DFT results

Ca2P2S6 (R-3)
functional: r2SCAN+rVV10
layer strain when freed: 0.0 %
layer spacing in the crystal: 6.46 Å
shortest contact between layers: 3.76 Å

alpha-Zr5Si4, dilute B dopant on a Si site (B_Si)
functional: r2SCAN meta-GGA
heat of solution at saturation: 1.45 eV
change of volume: -7.8 Å³ per solute atom

NiCo2(110) surface (Cmcm), outermost layer a half layer of Co, subsurface CoNi
functional: r2SCAN meta-GGA
outer atoms move out from slab middle (Co): -0.14 Å

half-Heusler ScPdSb (F-43m), Sc migration by the interstitial mechanism, path: the easiest
functional: r2SCAN on a learned potential's paths
migration barrier: 1.80 eV

boron nitride (BN) (F-43m), interstitial Ge (Ge_i) diffusion, zinc-blende, charge state +2
functional: r2SCAN meta-GGA
migration barrier (in all three dimensions): 4.93 eV

Mg2Ge3O8 (C2/m), Al on Ge's site, site 2a at 0 0 0
functional: r2SCAN with HSE06 band edges
remark: further charges may be stable
zero phonon line (electron capture at charge 0): 3.78 eV
relaxation energy (electron capture at charge 0): 1.49 eV
mean phonon energy (electron capture at charge 0): 66 meV
lower bound on the Huang Rhys factor (electron capture at charge 0): 22.5
classical barrier to nonradiative capture (electron capture at charge 0): 0.88 eV
emission peak if radiative (electron capture at charge 0): 2.29 eV

lithium hexafluorogermanate (Li2GeF6) (P42/mnm), native F interstitial (F_i)
functional: r2SCAN with HSE06 band edges
transition level above valence band (+1/0): 1.35 eV
transition level below conduction band (+1/0): 7.47 eV
transition level above valence band (0/-1): 3.37 eV
transition level below conduction band (0/-1): 5.44 eV

SrSnO3 (Imma)
functional: r2SCAN meta-GGA
volume: 13 Å³/atom
experiment: SrSnO3 (Pnma): volume = 13.13 Å³/atom (diffraction)